Simulation summary

Formula & Symmetry & Method & V/N [Å³/atom] & measured \\
\hline
rhenium(III) chloride & R-3m, No. 166 & r²SCAN0 & 27.6 & volume 26.13 Å³/atom (diffraction) \\
tungsten(VI) oxytetrachloride & I4, No. 79 & GGA-PBEsol & 25.2 & volume 23.94 Å³/atom (diffraction) \\
zinc gallate spinel & - & GGA-PBE & 10.8 & - \\
gadolinium monosilicide & Pnma, No. 62 & r²SCAN & 22.3 & volume 22.12 Å³/atom (diffraction) \\